DFT results

| formula | symmetry | system | theory | remark | result | experiment |
|---|---|---|---|---|---|---|
| La4Ge2SSe | Cmmm | at 2 GPa | PBEsol | - | D(E) averaged from about 0.2 eV below to about 0.2 eV above E_F 0.310 states/eV per atom | - |
| Au₂GaGe₂ | Cmc2₁, no. 36 | - | v2-sregTM | - | calculated band gap 0.00 eV | - |
| PdSi₄Ti₂Zr | Pm, no. 6 | +0.8% (010) biaxial strain | PET-OMAD-S (machine-learned potential) | - | V/N 15.4 A^3/atom | - |
| CNa₄OSr | P6̄m2, no. 187 | - | PBEsol | - | D(E) averaged from about 0.2 eV below to about 0.2 eV above E_F 0.304 states/eV per atom | - |
| OSiSr₃ | Imma, no. 74 | +0.5% (100) biaxial strain | PET-OMat-S+D3(BJ) (machine-learned potential) | - | V/N 25.3 A^3/atom | unstrained OSiSr3 (Pnma): volume = 25.54 Å³/atom (diffraction) |
| LiTiRhPb | F-43m | - | PET-OMat-S (machine-learned potential) | - | E_form -0.40 eV per atom | - |
| MnPtPd2 | P4/mmm | - | PBEsol+DMFT | - | maximum dynamically screened moment of a d shell in the paramagnetic state 3.962 Bohr magnetons; maximum instantaneous local moment of a d shell 4.063 Bohr magnetons | - |
| As₂CrZr₆ | P6̄2m, no. 189 | pressurized to 15 GPa | SevenNet-0 (machine-learned potential) | - | V/N 18.1 A^3/atom | - |
| Ta2Co3Al3 | P4mm | - | HSE06 | - | calculated band gap 0.00 eV | - |
| Fe₄O₁₃Sb₅ | P1̄, no. 2 | in the unit cell of Fe₄As₅O₁₃ | PBEsol | - | magnetization M 0.86 Bohr magnetons per atom | - |
| In₂O₆Sr₃ | I4/mmm, no. 139 | -0.75% (001) biaxial strain | r²SCAN | - | V/N 15.7 A^3/atom | - |
| MgTiO3 | R32 | R32 order with 12% unlike pairs | MACE-MPA-0 (machine-learned potential) | - | E_form -2.94 eV per atom | MgTiO3 (geikelite, R-3): formation enthalpy = -1572.8 kJ/mol (298.15 K) |
| FePd | R3̄m, no. 166 | - | EAM (force field) | - | lowest Γ-point phonon frequency excluding acoustic modes (imaginary reported as negative) 106.4 cm-1 | - |
| O₂Ti | P6₃/mmc, no. 194 | - | PBEsol | - | V/N 24.3 A^3/atom | O2Ti (P42/mnm): volume = 10.41 Å³/atom (diffraction) |
| Ga₂Pt₄ScTa | P6̄m2, no. 187 | - | HSE06 | - | calculated band gap 0.00 eV | - |
| GaO₄Sb | C2/m, no. 12 | - | OFR2 | - | calculated E_g^dir 1.639 eV | - |
| CdZnTe2 | P-4m2 | +3% uniaxial strain along [110] | PBEsol+SOC | - | harmonic mean of the directional hole effective masses 0.080 m0 | - |
| Al₆CoCuPt₄ | I4/mmm, no. 139 | +1% (001) biaxial strain | LDA | - | D(E) averaged from about 0.4 eV below to about 0.4 eV above E_F 0.360 states/eV per atom | - |
| hcp Ga | - | - | HSE06 | doubtful: it includes the strain energy of another functional's geometry | energy per atom referenced to the Pa3̄ structure -16.92 meV per atom | - |
| Cd2Hg2SeTe3 | R-3m | - | BEEF-vdW | doubtful: it includes the strain energy of another functional's geometry | E_form -0.08 eV per atom | - |
| Ba₂CuGe₃Pt₄ | P4̄m2, no. 115 | in the unit cell of Ba₂Au₄CuGe₃ | v2-sregTM | - | calculated band gap 0.00 eV | - |
| PbZrO3 | Amm2 | +0.75% uniaxial strain along [001] | HSE06 | - | V/N 14.6 A^3/atom | unstrained PbZrO3 (Amm2): volume = 14.36 Å³/atom (diffraction) |
| La₃Mg₂Sn | Cmmm, no. 65 | +2.4% uniaxial strain parallel to [010] | M06-SX | - | calculated band gap 0.00 eV | - |
| AuPSr | P6̄m2, no. 187 | - | r²SCAN | - | a 4.331 Å; cell length c 12.83 Å; crystallographic density D_x 7.544 g/cm3; mean nearest-neighbor separation 2.757 Å | - |
| OTl₂ | R3̄m, no. 166 | +1.5% uniaxial strain parallel to [112̄0] | rev-vdW-DF2 | - | harmonic mean of the directional hole effective masses 0.164 m0; E(ε) − E(0) 0.518 meV per atom; uniaxial tensile stress (negative in compression) 0.555 GPa | - |
| C₃GeSi₃ | R3m, no. 160 | - | SevenNet-0 (machine-learned potential) | - | stiffness matrix element C11 187.2 GPa; stiffness matrix element C12 100.0 GPa; stiffness matrix element C13 89.08 GPa; stiffness matrix element C33 187.3 GPa; stiffness matrix element C44 -55.21 GPa | - |
| GeO₈Si₂Zr | P3, no. 143 | - | r²SCAN | doubtful | harmonic mean of the directional hole effective masses 2.584 m0 | - |
| Al₂TaZn | P4/mmm, no. 123 | - | WC | - | E_form -0.18 eV per atom | - |
| AsSb₂SeY₄ | P2/m, no. 10 | - | r²SCAN+SOC | - | E_form -1.69 eV per atom | - |
| Co₂Pt | Fd3̄m, no. 227 | moments aligned in the same direction | PBEsol | - | V/N 12.0 A^3/atom | - |
| AsBaF | Cmcm, no. 63 | - | LDA | doubtful: the k-mesh, or the interpolation on it, may be too coarse | D(E) averaged from about 0.2 eV below to about 0.2 eV above E_F 0.177 states/eV per atom | - |
| InSb₃Te₆ | R3m, no. 160 | - | rev-vdW-DF2 | - | V/N 32.2 A^3/atom | - |